clinopyroxene LiFeSi2O6 (C2/c): calculated and measured properties

### Volume
| source | value | notes |
|---|---|---|
| lab | 10.40 Å³/atom | diffraction |
| lab | 10.39 Å³/atom | diffraction |
| r2SCAN meta-GGA | 10.48 Å³/atom | calculated |
| HSE06 hybrid DFT | 10.51 Å³/atom | calculated |
| GGA-PBE | 10.98 Å³/atom | calculated |
| PBE+U | 10.83 Å³/atom | calculated |
| r2SCAN+U | 10.48 Å³/atom | calculated |